Calculated properties

Crystal  Space group  System  experiment  Functional  Volume per atom [Å3/atom]
L10 VIr  P4/mmm  +1% biaxial strain in the (100) plane  unstrained VIr (P4/mmm): volume 14.00 Å³/atom (diffraction)  r2SCAN  13.8